First-principles data

We ran SevenNet-0+D3(BJ) (machine-learned potential) on Pb2SnTiO6 (Fm-3m) (at 3 GPa) and found that its V/N is 12.8 Å^3/atom.
When In3Sc4N7 (C2/m) is calculated with optB88-vdW, the conduction-band effective mass is 0.90 m_e.
We ran rSCAN on rock-salt RbI (Fm-3m) and found that its harmonic mean of the directional hole effective masses is 1.199 m_e.
We ran HSE06 hybrid DFT on ZrC (F-43m) (on the lattice of TiC) and found that its calculated energy band gap is 0.72 eV.
We ran DFT (PBE) on MoWPb2O8 (I-4) (+3% equibiaxial strain in (100), other strain components zero) (remark: doubtful) and found that its conduction-band effective mass is 1.19 m_e.
We ran HSE06 hybrid DFT on TiSiO4 (Cmmm) (+2.4% uniaxial deformation along [100], cell otherwise fixed) and found that its calculated smallest valence-to-conduction band gap at the same k-point is 2.673 eV.
We ran HSE06@PBE on ZrSiO4 (I41/amd) (-1.5% biaxial strain in the (100) plane) and found that its calculated energy band gap is 6.85 eV. When unstrained ZrSiO4 (I41/amd) is measured, the band gap is 7.1 eV (estimate from synchrotron-excited luminescence spectra).
When perovskite SrTaNO2 (I4/mcm) (+2.4% biaxial strain in the (001) plane) is calculated with DFT (PBEsol), the conduction-band effective mass is 0.43 m_e.
When Co20V2TiSi6 (Fm-3m) is calculated with DFT (PBE), the magnetic moment is 0.42 Bohr magnetons per atom.
When Ga3InN4 (Cm) is calculated with DFT (PBE), the V/N is 12.8 Å^3/atom.
When Cr3ZrB2 (P6/mmm) is calculated with DFT (PBEsol), the V/N is 11.1 Å^3/atom.
We ran DFT (PBEsol) on ordered SrGa1.5Al2.5 (P2) (P = 3 GPa) and found that its V/N is 20.4 Å^3/atom.